DFT results

Q: What does r2SCAN meta-GGA give for Ce2Hf5N9 (C2/m)?
A: The V/N is 12.8 Å3/atom.

Q: What does r2SCAN+rVV10 give for RuTeSe (P213)?
A: The V/N is 19.8 Å3/atom.

Q: What does r2SCAN+rVV10 give for DyOCl (P4/nmm)?
A: The V/N is 16.5 Å3/atom.

Task: estimate the r2SCAN meta-GGA result for Fe13Ga3 (Amm2).
Answer: V/N 12.1 Å3/atom

Q: What does r2SCANh give for TlAgZn2Se4 (I-42m)?
A: The V/N is 25.7 Å3/atom.

Q: What does r2SCAN+rVV10 give for LiCaMgInTe4 (I-4)?
A: The V/N is 35.8 Å3/atom.

Q: What does r2SCAN meta-GGA give for ScHfTaNbC4 (P2/m)?
A: The V/N is 11.7 Å3/atom.

Task: estimate the r2SCAN meta-GGA result for ZnSeO3 (Pbca).
Answer: V/N 13.5 Å3/atom
Experiment gives it a volume of 13.40 Å³/atom (diffraction).

Q: What does r2SCAN meta-GGA give for Y8Rh3Pd21 (Fm-3m)?
A: The V/N is 17.1 Å3/atom.

Task: estimate the r2SCAN meta-GGA result for Cu5Mo4O12 (C2/m).
Answer: V/N 13.0 Å3/atom

Q: What does r2SCAN meta-GGA give for Sn3WO6 (R-3m)?
A: The V/N is 21.5 Å3/atom.

Q: What does r2SCAN meta-GGA give for Ag8BeAl7O16 (R-3m)?
A: The V/N is 10.8 Å3/atom.

Task: estimate the r2SCAN+rVV10 result for ordered Cd0.5Zn0.5S (I-42d).
Answer: V/N 22.0 Å3/atom

Q: What does r2SCAN meta-GGA give for ThPt3Be2 (P6/mmm)?
A: The V/N is 15.5 Å3/atom.

Task: estimate the r2SCANh result for La16AgBiIn14O48 (P-1).
Answer: V/N 14.1 Å3/atom

Q: What does r2SCAN meta-GGA give for K4Mn15Se21 (C2/m)?
A: The V/N is 22.6 Å3/atom.